Simulation summary

With PET-MAD-S 1.6 (machine-learned potential), we obtain for SnSi4C3Ge2 [R3m] (remark: without LO-TO splitting) an ω_max(Γ) of 847 cm^-1. With GGA-PBE, we obtain for ZnBeO2 [P3m1] (uniaxially strained by -1.5% along [1-100]) a static dielectric constant ε_0 of 10.1. Calculations on NaHgCl3 [Pm-3m] with GGA-PBE yield an enthalpy of formation of -0.91 eV per atom. Calculations on ordered CdS0.8Se0.2 [R3m] (at a pressure of 2 GPa) with mBJ yield an average electron effective mass of 0.23 mₑ. With LAK, we obtain for Mo2WN3 [P63/mmc] (at a pressure of 7.5 GPa) a N(E) within ~0.4 eV of E_F of 0.434 states/eV per atom. With WC, we obtain for double perovskite Ba2MnMoO6 [Fm-3m] a net magnetization of 0.48 μB per atom. With SCAN, we obtain for Cr3CN2 [Immm] a N(E) within ~0.2 eV of E_F of 0.550 states/eV per atom, a spin polarisation of the electronic states near the Fermi level of 62.88 % and a largest local magnetic moment (spin contribution) of 2.458 μ_B. Calculations on Cu2SnCdO4 [Imm2] with MACE-MPA-0 (machine-learned potential) (remark: not the ground state) yield an atomic volume of 16.7 Å³ per atom. With r²SCAN, we obtain for zinc telluride [P6422] a frequency of the lowest Γ-point optical mode (negative values denote imaginary frequencies) of 52.83 cm^-1. With GGA-PBEsol, we obtain for SnTiBa2O6 [Fm-3m] (-0.8% (001) biaxial strain) a frequency of the lowest Γ-point optical mode (negative values denote imaginary frequencies) of 110.7 cm^-1, a mean electronic dielectric constant ε_∞ of 5.290, an orientationally averaged refractive index in the long-wavelength limit of 2.300 and an extraordinary minus ordinary refractive index of -0.002. Calculations on a 2D slab of molybdenum ditelluride (+2.4% in-plane biaxial strain) with HSE (remark: doubtful: it includes the strain energy of another functional's geometry) yield an elastic strain energy of 26.51 meV per atom. With GGA-PBE, we obtain for Al2GaAs3 [P3m1] a frequency of the lowest Γ-point optical mode (negative values denote imaginary frequencies) of 60.45 cm^-1. With PET-OMat-S (machine-learned potential), we obtain for ZnPb3SSe3 [R3m] a frequency of the lowest Γ-point optical mode (negative values denote imaginary frequencies) of 10.61 cm^-1. With GGA-PBE, we obtain for zinc-blende cadmium sulfide [F-43m] a calculated density of 4.597 g/cm3, a nearest-neighbor distance averaged over all atoms of 2.569 Å, an a of 5.932 Å and an avg. NN distance at the S site (4 neighbors) of 2.569 Å. Measurements on it find a density of 4.82 g/cm³ (cubic) and a = 5.818 Å (β (cubic)). Calculations on GeBiInTe4 [I-4m2] with GGA-PBEsol yield an atomic volume of 30.7 Å³ per atom. Calculations on SnNiCuAg [R3m] with r2SCAN+rVV10 yield an atomic volume of 14.9 Å³ per atom. With HSE06@PBE, we obtain for SnMg3Si2N6 [P31m] a theoretical E_g^dir of 1.648 eV. Calculations on AlScGaInO6 [Cm] with PET-MAD-S 1.6 (machine-learned potential) yield an atomic volume of 11.8 Å³ per atom. With GFN1-xTB (tight binding), we obtain for GeSi4C [Imm2] a frequency of the lowest Γ-point optical mode (negative values denote imaginary frequencies) of 95.83 cm^-1. Calculations on TiCoCu2Al8 [P422] with SevenNet-0 (machine-learned potential) (remark: without LO-TO splitting) yield an ω_max(Γ) of 315 cm^-1. Calculations on MoNbSe3Te [P3m1] (+1.6% (0001) biaxial strain) with DFT-LDA yield a theoretical E_gap of 0.00 eV. Calculations on W4Ta3 [R3] with PET-MAD-S 1.6 (machine-learned potential) (remark: without LO-TO splitting) yield an ω_max(Γ) of 165 cm^-1. With rSCAN, we obtain for fluorite HfH2 [Fm-3m] a N(E) within ~0.2 eV of E_F of 0.392 states/eV per atom and an average v_F of 2.917 10⁵ m/s. With GGA-PBEsol, we obtain for NiPdGe2 [Pmn21] (uniaxially strained by +1% along [100]) a longest Ge bond length in the first coordination shell of 2.887 Å and an average transverse strain of -0.450 %. With rigid-ion Morse (force field), we obtain for ZrGe2O6 [C222] an atomic volume of 20.2 Å³ per atom. With GGA-PBE, we obtain for WGeSi [Cm] a shortest W–X distance (X in the first shell) of 2.612 Å and a longest W bond length in the first coordination shell of 2.794 Å. Calculations on alpha-aluminum fluoride [R-3c] with r²SCAN yield an atomic volume of 10.7 Å³ per atom. In the lab, it shows a volume of 10.92 Å³/atom (diffraction). Calculations on TaSi5C3Ge3 [Pm] with GGA-PBEsol yield an atomic volume of 14.5 Å³ per atom. Calculations on beta-manganese monoboride (+4.5% (001) biaxial strain) with GGA-PBEsol yield a longest Mn bond length in the first coordination shell of 2.236 Å and an out-of-plane strain normal to (001) of -2.400 %. Calculations on CSiO4 [P-3m1] with MACE-MPA-0 (machine-learned potential) yield an atomic volume of 13.8 Å³ per atom. With r²SCAN, we obtain for NbFeNaO4 [P4322] a theoretical band gap on the k-point mesh, which may exceed the true gap (0 if below 0.1 eV) of 0.73 eV. Calculations on TiY3O6 [P-62m] with r2SCAN+rVV10 yield a net magnetization of 0.09 μB per atom.